Calculated properties

Compound, Space group, Case, Method, Remark, Result, observed
InGa2P3, "P3m1, no. 156", "-3.6% biaxial strain in (11-20), no Poisson relaxation", PET-OMAD-S (machine-learned potential), -, lowest optical-branch frequency at the BZ center (negative for an imaginary mode) 41.38 cm⁻¹, -
Sr4Ni3Au6Hg13, "P-6m2, no. 187", -, PBE, -, largest on-site spin moment 0.000 μB, -
Mo2S2SeTe, "P3m1, no. 156", -, r²SCAN, doubtful: it includes the strain energy of another functional's geometry, formation energy -0.68 eV atom⁻¹, -
PtNiSi3, "P3m1, no. 156", -, PET-OMat-S (machine-learned potential), -, V/N 14.7 Å³ per atom, -
L10 MnPd, "P4/mmm, no. 123", -, PBEsol, not the ground state, magnetic moment per atom 2.20 μB/atom, -
tetragonal SrHfO3, I4/mcm, +4.5% biaxial strain in the (001) plane, HSE06@PBE, -, theoretical direct band gap 5.610 eV, "SrHfO3 (Pnma): band gap = 6.1 eV (film, spectroscopic ellipsometry)"
RuCoSi2, "P4/mmm, no. 123", at 9 gigapascals, PBEsol, -, "near-Fermi-level density of states (DOS, window half-width ≈ 0.2 eV) 0.438 states/eV per atom", -
Al4P2AsSb, Pmm2, -1% uniaxial strain along [010], GFN1-xTB (tight binding), -, strain energy 0.637 meV per atom; uniaxial stress σ (positive in tension) -0.922 GPa, -
Ge2SSe, -, "isolated sheet, biaxial in-plane strain ε = +1%", PBEsol, -, valence band maximum below the vacuum level 4.54 eV, -
Pt4S3Se5, "P3m1, no. 156", under +1.5% shear between [0001] and [1-100], LDA, -, "near-Fermi-level density of states (DOS, window half-width ≈ 0.4 eV) 0.233 states/eV per atom", -
CrPS4, "C2/m, no. 12", AFM stacking of FM (110) layers, rev-vdW-DF2, -, largest on-site spin moment 2.671 μB; energy relative to the FM-initialized state 6.82 meV per Cr atom, "CrPS4 (C2/m): ordered moment = 2.8 μB (for Cr, give or take 0.1, at 3 K, by neutron diffraction, on a powder)"
Ba2HfO4, "I4/mmm, no. 139", -, LDA, -, theoretical band gap 3.30 eV, -